compound; symmetry; method; result; measured
monoclinic Cu2Na2TeO6; C2/m; r2SCAN+U; volume 12.2 Å3/atom; volume 12.23 Å³/atom (200 K, diffraction)
monoclinic Au8Cu2Hf; C2/m; r2SCAN; "mean Hf Bader volume 12.4 Å3; mean Cu Bader volume 11.4 Å3; mean Au Bader volume 18.5 Å3"; -
monoclinic CdTlCsBr4; P2_1/m; r2SCAN+rVV10; "Cs-site Vzz 2.80 ×10²¹ V/m²; Cs-site field-gradient asymmetry parameter 0.88; magnitude of e²qQ/h at the Cs site 0.232 MHz; highest-frequency Cs NQR line 0.046 MHz; Tl-site Vzz -6.97 ×10²¹ V/m²; Tl-site field-gradient asymmetry parameter 0.80"; -
hexagonal CrTi6Sb2; P-62m; r2SCAN; "relative change in magnetic moment per unit volumetric strain, (dM/M)/(dV/V) 6.60; bulk modulus B 104 GPa"; -
monoclinic AuFeKI5; C2/c; r2SCAN+U+rVV10; absolute local spin moment on Fe including SOC 3.77 Bohr magnetons; -
monoclinic VF4; P2_1/c; r2SCAN+U+rVV10; "largest local spin moment inside an integration sphere 0.75 Bohr magnetons; average spin splitting in the highest 1 eV of occupied states 0.015 eV; mean spin-splitting energy over the first 1 eV of the unoccupied bands 0.013 eV; total energy of the lowest non-AM ordering minus that of the lowest AM ordering 0.0 meV per magnetic atom"; -
triclinic SrBa3Si8O8N8; P1; HSE06; calculated energy band gap 5.33 eV; -
Ca2Au3Ga4Ge; P-4m2; r2SCAN; volume 20.1 Å3/atom; -
tetragonal InPt4Ca2Si3; P-4m2; r2SCAN; N(EF) with SOC 0.46 per eV per atom; -
SrCI; C2/m; r2SCAN+rVV10; "distance to the convex hull 59 meV atom⁻¹; atomisation energy per atom 4.72 eV per atom; density 3.98 g/cc; formation energy with SOC -1.008 eV per atom"; -
ScZrTiIn; P4/nmm; r2SCAN; "magnitude of e²qQ/h at the Zr site 10.1 MHz; highest-frequency Zr NQR line 3.01 MHz; Ti-site Vzz 0.56 ×10²¹ V/m²; Ti-site field-gradient asymmetry parameter 0.31; magnitude of e²qQ/h at the Ti site 3.35 MHz; highest-frequency Ti NQR line 0.710 MHz"; -
monoclinic ZnCuP2O7; P2_1/c; r2SCAN+U; "minimum P–O interatomic distance 1.50 angstrom; minimum Cu–O interatomic distance 1.93 angstrom; minimum Zn–O interatomic distance 2.02 angstrom"; -